LDA run on halite-structured AlN with a cation-site Mg occupancy of 18.8% and compensating nitrogen vacancies making up 6.25% of the N sublattice, no applied stress, one SQS realization with cell contents Al39Mg9N45 (remark: not checked against measurements) finished: lattice constant a = 4.079 Å
LDA run on rutile TiO2 with 4 Sb for Ti and 1 Ti vacancy in 16 formula units, lowest arrangement found, stress-free, space group C2/m, the ideal rutile cell's axes a ≤ b (remark: not checked against measurements; the rutile cell can't hold a distortion that may lower it) finished: a = 4.594 Å, b lattice parameter = 4.599 Å, cell length c = 2.963 Å, formula-unit volume = 31.30 Å3, largest deviation of α, β or γ from 90° = 0.6 °
r2SCAN run on Ni2Si (#62), Co2Si-type, b < a < c finished: a = 4.934 Å, b-axis lattice constant = 3.696 Å, unit cell dimension c = 7.003 Å; vs measured: a = 5.007 Å (powder XRD at room temperature, on the paper's own axes)
PBEsol run on perovskite BaTiO3 with 1 La for Ba and 1 Al for Ti in 8 formula units, one quasi-random cell, stress-free, space group R3m, pseudocubic axes a ≤ b ≤ c (remark: not checked against measurements) finished: a = 3.958 Å, b lattice parameter = 3.958 Å, cell length c = 3.958 Å, formula-unit volume = 61.99 Å3, mean interoctahedral B–X–B bond angle = 174.6 °, largest deviation of α, β or γ from 90° = 0.1 °